DFT results

At the BLYP level, rock-salt tin telluride shows a volume of 35.9 Å³/atom. As measured, it has a volume of 31.11 Å³/atom (diffraction).

At the PBEsol with its own U and V level, cubic vanadium monoxide (after r2SCAN+U structural relaxation) shows a site-resolved spin magnetic moment of V of 2.25 μ_B.